DFT results

* zinc-blende CdS (F-43m), -0.75% biaxial strain in the (111) plane: Stillinger-Weber (force field) cell volume per atom 25 Å³/atom; vs observed: unstrained CdS (F-43m): volume 24.81 Å³/atom (diffraction)
* RbYTe₂ (P6₃/mmc, no. 194): DFT (PBEsol) cell volume per atom 36 Å³/atom
* Sr₂ZrRuO₆ (I4/m, no. 87): DFT (PBEsol) formation energy -2.7 eV atom⁻¹
* Al₂B₂N₃P (Pmm2, no. 25), 0.5 GPa: rev-vdW-DF2 cell volume per atom 12 Å³/atom
* Sc₂Ti₂O₇ (C2/m, no. 12): WC theoretical band gap Eg 3.7 eV
* hcp Ni: DFT (PBEsol) Poisson's ratio (Hill) 0.330, polycrystalline longitudinal sound velocity 6.035 km/s, transverse wave speed cT in a polycrystalline solid 3.039 km/s, Debye temperature from elastic wave velocities 464.8 K; vs observed: Ni (Fm-3m): Poisson's ratio 0.3 (annealed), longitudinal speed of sound 5480 m/s (polycrystal, unmagnetized), transverse speed of sound 3000 m/s (298 K); Ni (fcc, Fm-3m): Debye temperature 375 K
* HfZrGe₂O₈ (I-4, no. 82), under biaxial strain of +1.5% in the (100) plane: DFT (PBEsol) (remark: doubtful) CBM effective mass 0.79 m0
* Cs4SnS4 (P-43m): DFT (PBE) theoretical band gap Eg 2.2 eV
* Ti₃SnS₈, freestanding sheet, keeping the Zr₃SnS₈ lattice: HSEsol theoretical band gap Eg 0.5 eV
* cubic BaZrO₃: PET-OMat-S (machine-learned potential) cell volume per atom 15 Å³/atom; vs observed: volume 14.73 Å³/atom (diffraction)
* Na2PO8Br (P3): SevenNet-0 (machine-learned potential) formation energy -0.9 eV atom⁻¹
* Cs₂GeI₆ (Fm-3m, no. 225), -3.6% strain along [110], no Poisson relaxation: DFT (PBEsol) lowest optical-branch frequency at the BZ center (negative for an imaginary mode) 22.05 1/cm
* WTiS₃Se (P3m1, no. 156), 4.5 GPa: DFT-LDA mean density of states in a window of roughly ±0.2 eV centred on EF 0.295 states/eV per atom
* Ba₂TiMoO₆ (P4/mmm, no. 123), uniaxially strained by -3.6% along [110]: PET-MAD-S 1.6 (machine-learned potential) cell volume per atom 13 Å³/atom
* Mg2GeSiN4 (Pc): DFT-LDA hole conductivity effective mass (directional harmonic mean) 1.624 m0
* Ba3VMnO8 (R3m): DFT (PBEsol) total magnetic moment per atom 0.2 μB per atom